First-principles data

When PdTe5 in No. 2 is calculated with r2SCAN meta-GGA, the mean atomic volume is 29.3 Å³ per atom.
We ran HSE06 hybrid DFT on Mg3O2Se in No. 9 and found that its mean atomic volume is 15.4 Å³ per atom.
We ran HSE06 hybrid DFT on Zn2ZrSi in No. 123 and found that its mean atomic volume is 15.9 Å³ per atom.
We ran DFT-LDA on silver gallium germanium sulfide (AgGaGeS4) in No. 82 and found that its mean atomic volume is 21.0 Å³ per atom.
When unstrained Cu3AsS4 (Pmn21) is measured, the volume is 18.37 Å³/atom (diffraction). We ran OFR2 on Cu3AsS4 in P-43m (+1% uniaxial strain along [110]) and found that its mean atomic volume is 18.1 Å³ per atom.
When PtHf2Se2S2Te2 in No. 8 is calculated with rVV10, the mean atomic volume is 25.4 Å³ per atom.
We ran DFT (PBEsol) on PtNi3O6 in R3 and found that its mean atomic volume is 9.5 Å³ per atom.
We ran PET-OMAD-S (machine-learned potential) on ZnBeS2 in No. 8 and found that its mean atomic volume is 16.5 Å³ per atom.
When ZnLuLaCa in No. 139 is calculated with BEEF-vdW, the mean atomic volume is 31.4 Å³ per atom.
We ran DFT (PBEsol) on Pb2CdSn2S5 in R-3m (+1.5% biaxial strain in the (0001) plane) and found that its mean atomic volume is 24.0 Å³ per atom.
When La2CuZnSi2 in Amm2 is calculated with BEEF-vdW, the mean atomic volume is 22.3 Å³ per atom.
When ZnGeS3 in No. 148 is calculated with DFT-LDA (remark: doubtful: it relaxed to a cell whose proportions differ from the given one's by over 8%), the mean atomic volume is 18.0 Å³ per atom.